* (11-20) YH2Cl surface in P6/mmm, 15.2-Å-thick slab: GGA-PBEsol electron affinity (EA) 3.76 eV
* Zn6S5Se in P31m: DD-r²SCANH calculated largest energy gap near the Fermi level 3.788 eV, calculated gap between the highest occupied and lowest unoccupied levels 3.788 eV
* Na6H2ClF3 in Cm: r²SCAN effective mass of electrons 0.53 m_0
* Sc-Zr-Co compound ScZr4Co5 in P4/mmm, (101) surface, 9.2-Å-thick slab: MACE-MPA-0 (machine-learned potential) γ_surf 1.97 J/m2
* B2 NiAl, Pd dopant on an Al site, substituted fraction x = 1/16: r²SCAN unit-cell parameter a 2.867 Å, average distance from the dopant site to its 8 nearest neighbors 2.577 Å, relative change in volume per atom 0.674 %
* Hf2ZrTiTe8 (hafnium zirconium titanium telluride) in C2/m, nanosheet, 1-layer slab: r²SCAN+D3(BJ) cleavage energy Ecl 0.37 J/m2
* ScRhPtIn, (100) film, about 11 Å thick, with Ga for the outermost In: GGA-PBEsol work function 4.01 eV
* Hf2Ta2Se7Te in Pm, neutral native Ta interstitial, 24-atom cell, chemical potentials of the pure elements: PET-OMAD-S (machine-learned potential) (remark: doubtful: it includes the strain energy of another functional's geometry) E_f 0.12 eV
* W3Mo2S5Se5 in Cm, sheet, 1 layer: optB88-vdW (remark: doubtful) electron affinity (EA) 4.17 eV
* anticotunnite Mg2Si, Sn dopant on a Mg site (12-fold site), substituted fraction x = 1/16: MACE-MPA-0 (machine-learned potential) substitution energy 0.74 eV
* ZrSe2 (zirconium selenide) in R-3m, nanosheet, 4L: rVV10 electron affinity (EA) 5.42 eV; vs expt.: ZrSe2 (P-3m1): electron affinity = 5.02 eV ((001) face, photoemission threshold minus known band gap)
* Sc-Zr compound Sc3Zr in P-6m2, (11-20) surface, 8.1-Å-thick slab: HISS calculated band gap 0.00 eV
* Pd7Au5 in C2/m, (100) surface, 19.2 Å film: MACE-MPA-0 (machine-learned potential) γ_surf 1.20 J/m2
* Ni4AlGe (nickel aluminum germanide) in Pmc21, neutral Ge vacancy, periodic cell with 24 atoms: HSE near-Fermi-level density of states (DOS, window half-width ≈ 0.4 eV) 0.403 states/eV per atom
* SiSSe in P-1, As dopant on a S site, substituted fraction x = 1/12: LDA net μ_spin per cell 1 μ_B, largest on-site spin moment 0.316 μ_B
* W-Fe-Ni compound WFe2Ni in P4/mmm, Co dopant on a Fe site, substituted fraction x = 1/16: GGA-PBEsol substitution energy -0.09 eV
* (10-10) ordered W0.625Mo0.375 surface in R32, 10.2-Å-thick slab: HISS near-Fermi-level density of states (DOS, window half-width ≈ 0.2 eV) 0.555 states/eV per atom
* Ti2GaC (titanium gallium carbide) in R-3m, (11-20) surface, 9.1-Å-thick slab: PET-MAD-S 1.6 (machine-learned potential) γ_surf 2.62 J/m2
* RbEuS2O8 in C2/c, neutral S vacancy, periodic cell with 48 atoms: HSE calculated largest energy gap near the Fermi level 2.945 eV, calculated gap between the highest occupied and lowest unoccupied levels 0.399 eV, net μ_spin per cell 24 μ_B, largest on-site spin moment 6.022 μ_B
* VSnS4 (vanadium tin sulfide) in P21/c, (001) surface, 6.2-Å-thick slab: PBEsol+DMFT highest long-lived on-site d-electron moment in the paramagnetic (PM) phase 1.087 μ_B, maximum equal-time d-shell moment 1.897 μ_B
* Zn3STe2 in Imm2, (010) surface, 12.4 Å film: GGA-PBEsol ionization potential 5.16 eV
* (110) ordered Mg0.5Zn0.5Te surface in I-42d, 20.0-Å-thick slab: HSE ⟨dNN⟩ 2.676 Å, height difference between the highest and lowest nuclei in the film 18.37 Å, minimum atomic pair distance r_min 2.585 Å
* Co-Ga-Al compound Co3GaAl2 in P4/mmm: TASK near-Fermi-level density of states (DOS, window half-width ≈ 0.2 eV) 0.435 states/eV per atom
* Ti3Se4 (titanium selenide) in C2/m, (010) surface, 5.2-Å-thick slab: r²SCAN work function 4.72 eV
* HfTiSi (hafnium titanium silicide) in Pnma, (010) surface, 3.6-Å-thick slab: HSE calculated band gap 0.00 eV
* Ti2FeIr in Fm-3m: r²SCAN+SOC near-Fermi-level density of states (DOS, window half-width ≈ 0.2 eV) 0.472 states/eV per atom, largest on-site spin moment 1.818 μ_B, maximum absolute local orbital moment 0.027 μ_B
* InGaPSb in Cm: r²SCAN unit-cell parameter a 14.07 Å, b-axis lattice constant 4.248 Å, unit-cell edge length c 12.07 Å
* Zr2Ge (zirconium germanide) in I4/mcm, (101) surface, 6.2-Å-thick slab: r²SCAN work function 3.26 eV
* Sr2AuGa4Ge3 (strontium gold gallium germanide) in P-4m2, Cd dopant on an Au site, substituted fraction x = 1/4: HSEsol near-Fermi-level density of states (DOS, window half-width ≈ 0.4 eV) 0.268 states/eV per atom
* Zr4GaB in P4/mcc: GGA-PBEsol average volume per atom 17.9 Å3/atom
* MoVSe2Te2 in P3m1, W dopant on a Mo site, substituted fraction x = 1/4: WC (remark: doubtful: it includes the strain energy of another functional's geometry) substitution energy 0.48 eV
* Ru-Fe-Al compound RuFe2Al3 in P4/mmm, (110) surface, 6.2-Å-thick slab: GGA-PBEsol magnetic moment 0.61 μ_B/atom